Computed values

crystal	space group	system	method	result	measured
Sn₃V₄GeH₄	P-6m2, No. 187	-	DFT-PBE	mean atomic volume 12 A^3/atom	-
C54 TiSi2	Fddd	Ga substituting for Si, 4.17% Ga	WC	average DOS within approximately ±0.4 eV of the Fermi level 0.380 states/eV per atom	-
AlGa7P7Sb	Cm	-	PBE+D3(BJ)	mean atomic volume 22 A^3/atom	-
VLi₂O₃	Cc, No. 9	(010) slab, 12.7 Å film	DFT-PBE	E_vac − EF 4.7 eV	-
Ga2PSb	Pmc21	-	DFT-PBE	arithmetic mean of the Voigt and Reuss shear moduli 36.64 GPa; Hill Young's modulus EH 90.45 GPa; isotropic Poisson ratio (VRH) 0.234; calculated Vickers hardness (empirical relation) 5.533 GPa; polycrystalline P-wave velocity 4.671 km s⁻¹; vt (polycrystal) 2.751 km s⁻¹	-
InHF₂	P4/mmm, No. 123	O atom occupying a F lattice site (OF), 6.25% O	DFT-PBE	cell spin magnetic moment 0.999 μ_B	-
AgAl₃	Pm-3m, No. 221	-	PET-OMAD-S (machine-learned potential)	mean atomic volume 16 A^3/atom	-
Mg	Fm-3m	-	DFT-PBE	mean atomic volume 23 A^3/atom	Mg (P63/mmc): volume = 23.79 Å³/atom (diffraction)
MgGeN2	R-3m	Sb substituting for Mg, 1 in 7	DFT-PBEsol	calculated largest eigenvalue gap in the neighborhood of the Fermi level 1.268 eV; calculated electronic gap between occupied and empty levels 0.000 eV	MgGeN2 (Pna21): band gap = 4.28 eV (film, optical transmittance)
L10 PtNi	P4/mmm, No. 123	-	PW91	average DOS within approximately ±0.2 eV of the Fermi level 1.459 states/eV per atom; mean Fermi velocity ⟨vF⟩ 3.158 10⁵ m/s; spin polarisation of the electronic states near the Fermi level -53.76 %; largest on-site spin moment 0.756 μ_B	Ni0.5Pt0.5 (alloy, Fm-3m): ordered moment = 0.28 μB (for Ni, magnetic diffuse neutron scattering)
thallium iodide (TlI)	Cmcm, No. 63	atomically thin sheet, 3 layers	rev-vdW-DF2	conduction band minimum below the vacuum level 3.1 eV	TlI (Cmcm): electron affinity = 3 eV
Ta₃Hf₂C₅	Immm, No. 71	(010) slab, 4.5 Å film	DFT-PBE	calculated bandgap energy 0.0 eV	-